Computed values

Task: estimate the DFT (PBEsol) result for Ga2Al4N3As3 in P3m1 (-0.8% uniaxial strain along [1-100]).
Answer: volume 16.1 Å3/atom

Q: What does DFT (r2SCAN) give for Ba₃ZrTi₂O₉ in Amm2?
A: The volume is 13.5 Å3/atom.

Q: What does DFT (PBEsol) give for AgFe₂GaTe₄ in Aem2 (remark: not the ground state)?
A: The volume is 27.5 Å3/atom.

Q: What does DFT (r2SCAN) give for Ru₂VO₆ in P4₂/mnm?
A: The volume is 10.1 Å3/atom.

Task: estimate the PET-OMAD-S (machine-learned potential) result for Hg₄Cd₃Se₂Te₅ in R3m.
Answer: volume 32.7 Å3/atom

Measurements on Pb3O4 (P42/mbc) find a volume of 18.20 Å³/atom (293 K, diffraction).
Task: estimate the SevenNet-0 (machine-learned potential) result for Pb3O4 in P42/mbc.
Answer: volume 19.8 Å3/atom

Task: estimate the r2SCAN+D3(BJ) result for C14H18Ag2Cl4N2 in C2/m (+1.5% biaxial strain in the (001) plane).
Answer: volume 11.3 Å3/atom

Task: estimate the r2SCAN+rVV10 result for Pb₃STeSe in C2/m ((100) biaxial strain, ε = +2.4%).
Answer: volume 30.2 Å3/atom

Q: What does PET-OMAD-S (machine-learned potential) give for Sc₃RuIr₂In₃ in P6̄2m?
A: The volume is 18.1 Å3/atom.

Q: What does EAM (force field) give for Zr₃Fe₂Au in P4/mmm?
A: The volume is 17.6 Å3/atom.

Q: What does mBEEF give for Co₂Pd₂Fe in I4mm (remark: doubtful: it relaxed to a cell whose proportions differ from the given one's by over 8%)?
A: The volume is 12.8 Å3/atom.

Q: What does r2SCAN+D3(BJ) give for CSe₂ in P4₂/mnm (at 3 GPa, starting from the P42/mnm structure)?
A: The volume is 24.0 Å3/atom.

Task: estimate the rev-vdW-DF2 result for WTe₃Se₈ in R3̄m.
Answer: volume 27.2 Å3/atom

Task: estimate the DFT (r2SCAN) result for V₃MnGa₂C₂ in P3m1.
Answer: volume 11.8 Å3/atom

Q: What does DFT (PBEsol) give for Co₃Ni₃Pt₂ in Pmmm?
A: The volume is 11.7 Å3/atom.

Task: estimate the DFT (PBEsol) result for MnPtNiGa in F4̄3m (at 8 GPa).
Answer: volume 12.7 Å3/atom

Task: estimate the MACE-MPA-0 (machine-learned potential) result for PtI₂Br in C2/c.
Answer: volume 35.3 Å3/atom

Task: estimate the PET-OMat-S (machine-learned potential) result for AgZnAs in P63mc.
Answer: volume 21.1 Å3/atom

Task: estimate the DFT (r2SCAN) result for IrCo6Ni5 in Cmmm (+4.5% uniaxial strain along [001]).
Answer: volume 11.2 Å3/atom

Q: What does r2SCAN+rVV10 give for Ba₄PtLi in C2/m?
A: The volume is 50.2 Å3/atom.

Q: What does DFT (r2SCAN) give for Pb₂Mg₃S₄Se in R3m?
A: The volume is 27.6 Å3/atom.

Task: estimate the hybrid DFT (HSE06) result for MoPtGa in Cmmm (remark: doubtful: it relaxed to a cell whose proportions differ from the given one's by over 8%).
Answer: volume 15.1 Å3/atom

Task: estimate the DFT (r2SCAN) result for Ag₁₂Al₅Sn in P6̄2m.
Answer: volume 17.1 Å3/atom

Q: What does MACE-MPA-0 (machine-learned potential) give for ordered BaAg₂In₁.₅Ga₀.₅ in P4̄m2 (-0.5% strain applied along the [110] axis)?
A: The volume is 27.2 Å3/atom.